Calculated properties

1. β-LiAl (Fd-3m), +1.5% biaxial strain in the (110) plane: GGA-PBEsol phonon-limited resistivity at 300 K 33 μΩ cm; vs measured: unstrained LiAl (Fd-3m): resistivity = 21 μΩ cm (295 K)
2. rhombohedral Bi2Te3 (R-3m), +1.5% uniaxial strain along [11-20]: r2SCAN+rVV10 energy relative to the unstrained cell 1.204 meV/atom, uniaxial stress, positive in tension 0.733 GPa